Computed values

| Crystal | Symmetry | Functional | Atomic volume [A^3/atom] | measured |
|---|---|---|---|---|
| hexagonal Be2CrF7 (beryllium chromium fluoride) | P63/mmc, no. 194 | r2SCAN+U | 14.8 | - |
| LiBa2IrGe2 | P21 | PBE | 27.5 | - |
| monoclinic Ac4BiBrO4 | C2/m, no. 12 | r2SCANh | 24.9 | - |
| LuPaO4 | R-3m | r2SCAN | 12.7 | - |
| TaCo2Os | P4/mmm | r2SCAN | 13.2 | - |
| tetragonal NaAlSe2 (sodium aluminum selenide) | I-42d, no. 122 | r2SCAN | 26.2 | NaAlSe2 (C2/c): volume = 24.88 Å³/atom (diffraction) |
| tetragonal Nb5Sb4 (niobium antimonide) | I4/m, no. 87 | r2SCAN | 21.5 | volume = 21.02 Å³/atom (diffraction) |
| tetragonal Mn-Ir-Pt compound Mn2IrPt | I4/mmm, no. 139 | PBE | 14.0 | - |
| monoclinic CrF2NaO | C2/c, no. 15 | r2SCAN | 10.9 | - |
| orthorhombic Ba2Br3Cl3Sn | P212121, no. 19 | HSEsol | 29.6 | - |
| Cs2PtTe2 | Immm | PBE | 39.7 | - |
| wurtz-stannite Ag2GeHgS4 | - | r2SCAN+rVV10 | 22.7 | - |